First-principles data

| Formula | Symmetry | Functional | Result | experiment |
|---|---|---|---|---|
| potassium indium pyrophosphate | P2_1/c | HSE06 | calculated least direct gap 6.01 eV; calculated band gap with spin-orbit coupling 6.01 eV | - |
| Ba2Fe(HP2O7)(P2O7) | P1 | HSE06 | calculated least direct gap 4.18 eV | - |
| pure-silica chabazite (silicon dioxide) | R-3m | r2SCAN | calculated least direct gap 6.58 eV | SiO2 (P42/mnm): optical gap 8.75 eV (single crystal, 290 K, optical absorption threshold) |
| Ac2MnFeO6 (actinium manganese iron oxide) | Cmmm | HSE06 | calculated least direct gap 2.67 eV; calculated band gap with spin-orbit coupling 2.45 eV | - |
| I2Cl | C2 | HSE06 | calculated least direct gap 2.43 eV; calculated band gap with spin-orbit coupling 2.04 eV; calculated least direct gap with spin-orbit coupling 2.23 eV | - |
| TiBr3 | P-1 | HSE06 | calculated least direct gap 2.39 eV | - |
| Ba3SrSb2O9 | P-1 | HSE06 | calculated least direct gap 5.24 eV; calculated band gap with spin-orbit coupling 5.13 eV; calculated least direct gap with spin-orbit coupling 5.24 eV | - |
| C14H8F16I2N2 | P-1 | HSE06 | calculated least direct gap 5.50 eV; calculated band gap with spin-orbit coupling 5.21 eV; calculated least direct gap with spin-orbit coupling 5.28 eV | - |
| Rb2CuAlP2 (rubidium copper aluminum phosphide) | Ibam | HSE06 | calculated least direct gap 1.64 eV; calculated band gap with spin-orbit coupling 1.60 eV | - |
| Rb2LiGaF6 (rubidium lithium gallium fluoride) | R-3m | HSE06 | calculated least direct gap 8.89 eV; calculated band gap with spin-orbit coupling 8.89 eV | - |
| K3BiPu2O9 (potassium bismuth plutonium oxide) | C2 | r2SCAN+U | calculated least direct gap 1.36 eV; calculated band gap with spin-orbit coupling 1.04 eV | - |
| CsTaWO6 | Imma | HSE06 | calculated least direct gap 4.33 eV; calculated band gap with spin-orbit coupling 4.10 eV; calculated least direct gap with spin-orbit coupling 4.25 eV | CsTaWO6 (alloy, Fd-3m): band gap 3.5 eV (diffuse reflectance) |
| C3H4N2S | Pbca | HSE06 | calculated least direct gap 4.27 eV; calculated band gap with spin-orbit coupling 4.27 eV | - |
| SrRhSbO6 | P312 | r2SCAN | calculated least direct gap 0.18 eV; calculated band gap with spin-orbit coupling 0.09 eV | - |
| RbNaCdSe2 | P3m1 | HSE06 | calculated least direct gap 1.64 eV; calculated band gap with spin-orbit coupling 1.51 eV; calculated least direct gap with spin-orbit coupling 1.51 eV | - |
| Ca2(CN2)F2 | P-3m1 | HSE06 | calculated least direct gap 5.39 eV; calculated band gap with spin-orbit coupling 5.38 eV | - |
| MgCd3Te4 | Amm2 | HSE06 | calculated least direct gap 1.92 eV; calculated band gap with spin-orbit coupling 1.63 eV; calculated least direct gap with spin-orbit coupling 1.63 eV | - |
| RaNi2(AsO4)2 | R-3 | HSE06 | calculated least direct gap 4.78 eV; calculated band gap with spin-orbit coupling 4.77 eV | - |
| Ba5Ga4Se10 (barium gallium selenide) | Fmm2 | r2SCAN+rVV10 | calculated least direct gap 2.34 eV | - |
| K2LiCdBr5 | Cmc21 | HSE06 | calculated least direct gap 4.20 eV; calculated band gap with spin-orbit coupling 4.06 eV; calculated least direct gap with spin-orbit coupling 4.06 eV | - |
| Pd2VO6 (palladium vanadium oxide) | P4_2/mnm | HSE06 | calculated least direct gap 1.42 eV | - |
| TlMn3(CO3)4 | R32 | HSE06 | calculated least direct gap 1.10 eV | - |
| Cs2Cu2HfTe4 (cesium copper hafnium telluride) | C222 | r2SCAN+rVV10 | calculated least direct gap 1.81 eV; calculated band gap with spin-orbit coupling 1.50 eV | - |
| TlIn2GaCl4 (thallium indium gallium chloride) | P2/m | HSE06 | calculated least direct gap 2.00 eV; calculated band gap with spin-orbit coupling 1.93 eV; calculated least direct gap with spin-orbit coupling 1.93 eV | - |